Benchmark for BaFe2Al9 (P6/mmm)

### Bulk modulus
| source | value | notes |
|---|---|---|
| DFT (r2SCAN) | 79 GPa | calculated |
| experiment | 75 GPa | 295 K, synchrotron powder XRD to 7 GPa |

### Band gap
| source | value | notes |
|---|---|---|
| DFT (PBE) | 0.00 eV | calculated |
| MS2 | 0.00 eV | calculated |
| DFT (r2SCAN) | 0.00 eV | calculated |
| BLYP | 0.00 eV | calculated |
| DFT (PBEsol) | 0.00 eV | calculated |
| experiment | 0 eV | hexagonal BaFe2Al9 type, metallic, no gap |

### Lattice constant a
| source | value | notes |
|---|---|---|
| DFT (r2SCAN) | 7.933 Å | calculated |
| DFT (PBE) | 8.003 Å | calculated |
| DFT (PBEsol) | 7.941 Å | calculated |
| experiment | 8.013 Å | single crystal, 295 K, single-crystal XRD |
| experiment | 8.04 Å | single crystal, X-ray diffraction |

### Density
| source | value | notes |
|---|---|---|
| DFT (PBE) | 3.738 g/cm³ | calculated |
| DFT (r2SCAN) | 3.76 g/cm³ | calculated |
| DFT (PBEsol) | 3.837 g/cm³ | calculated |
| experiment | 3.64 g/cm³ | single crystal, measured density |

### Lattice constant c
| source | value | notes |
|---|---|---|
| DFT (PBE) | 3.938 Å | calculated |
| DFT (r2SCAN) | 3.95 Å | calculated |
| DFT (PBEsol) | 3.895 Å | calculated |
| experiment | 3.89 Å | single crystal, X-ray diffraction |